Simulation summary

| Crystal | Symmetry | System | Functional | Remark | Volume [Å³ per atom] | experimental value |
|---|---|---|---|---|---|---|
| Zr4Hf2CB5 | P3m1 | -2% strain applied along the [0001] axis | GGA-PBEsol | - | 14 | - |
| barium chloride BaCl2 | P-62m | -1% strain applied along the [0001] axis | GGA-PBEsol | - | 28 | unstrained BaCl2 (Fm-3m): volume = 32.95 Å³/atom (diffraction) |
| Fe | I4/mmm | - | EAM (force field) | doubtful | 12 | Fe (Im-3m): volume = 11.70 Å³/atom (8 K, diffraction) |
| Mo3WTe8 | Imm2 | +2% biaxial strain in the (010) plane | r2SCAN+rVV10 | - | 27 | - |
| copper gallium aluminum oxide Cu2GaAlO4 | P-3m1 | -2% (0001) biaxial strain | GGA-PBEsol | - | 10 | - |
| SnGeO4 | P2/c | -2.4% biaxial strain in the (100) plane | GGA-PBEsol | - | 10 | - |
| Ag2CuSn intermetallic | Pmm2 | +1.6% (001) biaxial strain | PET-OMAD-S (machine-learned potential) | - | 17 | - |
| scandium bismuth aluminum oxide ScBi2AlO6 | R3 | - | GGA-PBE | - | 13 | - |
| La2Sn intermetallic | P63/mmc | - | GGA-PBE | - | 32 | - |
| rhombohedral perovskite AlBiO3 | - | - | GGA-PBEsol | - | 11 | - |
| IrCuAl6 intermetallic | P-6m2 | at p = 10 GPa | GGA-PBE | - | 15 | - |
| Ir5Ni intermetallic | P-6m2 | - | GGA-PBE | - | 14 | - |
| titanium vanadium silicide TiVSi2 | Pmmm | - | r²SCAN | - | 14 | - |
| LiNCO | R3m | - | GGA-PBEsol | - | 11 | - |
| tantalum niobium selenide TaNbSe5 | Amm2 | - | PET-OMat-S (machine-learned potential) | - | 29 | - |
| Tl3AsSe2S | Cm | +0.75% (001) biaxial strain | GGA-PBEsol | - | 27 | - |